First-principles data

Q: What does r²SCAN+D4 with independent particles and HSE06's gap, at long wavelengths give for MoNICl2 (space group #2) (gap: HSE06, wavelength: 589, thickness: 500)?
A: The long-wavelength refractive index (IPA) is 2.62 and the IPA birefringence Δn(0) in the static limit is 0.442.

Task: estimate the r2SCAN meta-GGA result for Cs2TlBiBr6 (space group Fm-3m).
Answer: magnetic moment per atom 0.00 μB per atom

Task: estimate the r²SCAN+rVV10 result for MnPSe3 (space group R-3).
Answer: volume 23.4 Å³ per atom

Q: What does r2SCAN meta-GGA give for a (101)-oriented surface of lutetium palladium silicide (LuPd2Si2) (space group #139)?
A: The specific surface energy is 1.65 J/m².

Q: What does DFT (PBE) give for calcium rhodium boride (Ca2Rh5B4) (space group #69)?
A: The elastic shear modulus is 82.7 GPa and the modulus of elasticity is 211 GPa.

Task: estimate the r2SCAN meta-GGA result for MnO (space group F-43m).
Answer: volume 12.8 Å³ per atom
In the lab, MnO (Fm-3m) shows a volume of 10.96 Å³/atom (diffraction).

Q: What does r²SCAN+rVV10 give for Cs8Co2S5Cl3 (space group #8)?
A: The volume is 35.4 Å³ per atom.

Task: estimate the r2SCAN meta-GGA result for europium iron silicide (EuFe2Si2) (space group #139).
Answer: crystal density 6.57 g cm⁻³, cohesive energy (E_coh) 4.55 eV atom⁻¹ and DOS at the Fermi level 0.75 per eV per atom

Task: estimate the r2SCAN meta-GGA result for calcium iron iridium oxide (Ca2FeIrO6) (space group #12).
Answer: magnetic moment per atom 0.00 μB per atom

Task: estimate the r2SCAN meta-GGA result for lithium strontium aluminum germanide (LiSr2AlGe2) (space group #187).
Answer: E_form -0.50 eV atom⁻¹

Q: What does r²SCAN+rVV10 give for uranium vanadium antimonide (U3VSb5) (space group #193)?
A: The magnetic moment per atom is 1.10 μB per atom.

Q: What does r2SCAN meta-GGA give for cesium hydride (CsH) (space group #72)?
A: The E_form is -0.21 eV atom⁻¹.
As measured, CsH (NaCl type, Fm-3m) has a formation enthalpy of -11.92 kcal/mol.

Task: estimate the HSE06, with the vacuum from r²SCAN result for a (0001)-oriented surface of titanium tin oxide (TiSnO3) (space group #148) (against: water).
Answer: ionization energy (HSE06) 5.36 eV and HSE06 electron affinity 2.85 eV

Q: What does r²SCAN+rVV10 give for K4Hg2I3Br5 (space group #1)?
A: The crystal density is 4.31 g cm⁻³, the energy above the lowest-energy combination of other phases is 31 meV/atom and the cohesive energy (E_coh) is 2.48 eV atom⁻¹.

Q: What does DFT-LDA give for YPdGa (space group Pnma)?
A: The theoretical energy gap is 0.00 eV.

Task: estimate the DFT (PBE) result for zinc indium sulfide (ZnIn2S4) (space group #63).
Answer: volume 20.9 Å³ per atom
In the lab, ZnIn2S4 (R3m) shows a volume of 22.90 Å³/atom (diffraction).

Task: estimate the r2SCAN meta-GGA result for Ag3Pb(PO4)2 (space group C2/m).
Answer: crystal density 6.48 g cm⁻³, energy above the lowest-energy combination of other phases 41 meV/atom and cohesive energy (E_coh) 4.43 eV atom⁻¹

Task: estimate the r²SCAN+rVV10 result for NbSiO4 (space group I41/amd).
Answer: volume 10.6 Å³ per atom

Q: What does r2SCAN meta-GGA give for copper vanadium sulfide (CuV2S4) (space group #141)?
A: The E_form is -1.00 eV atom⁻¹.

Q: What does r²SCAN+U give for MnHPO4 (space group #8)?
A: The magnetic moment per atom is 0.00 μB per atom.

Task: estimate the HSE06 hybrid DFT result for TlPbBrCl2 (space group Cmcm).
Answer: theoretical lowest direct bandgap 3.53 eV

Task: estimate the r2SCAN meta-GGA result for NpPt15Al4 (space group Cmmm).
Answer: max. atomic moment 2.82 μB, saturation magnetisation μ_0M_s 0.00 T, absolute spin polarisation at the Fermi level 0.0 % and E(lowest non-FM order) − E(FM) -54 meV per magnetic atom

Q: What does r²SCAN+U give for silver manganese fluoride (AgMnF4) (space group #2)?
A: The max. atomic moment is 3.31 μB, the saturation magnetisation μ_0M_s is 0.00 T and the E(lowest non-FM order) − E(FM) is -1 meV per magnetic atom.

Task: estimate the r²SCAN+rVV10 result for cesium actinium oxide (CsAcO2) (space group #166).
Answer: crystal density 7.23 g cm⁻³, energy above the lowest-energy combination of other phases -64 meV/atom and cohesive energy (E_coh) 5.38 eV atom⁻¹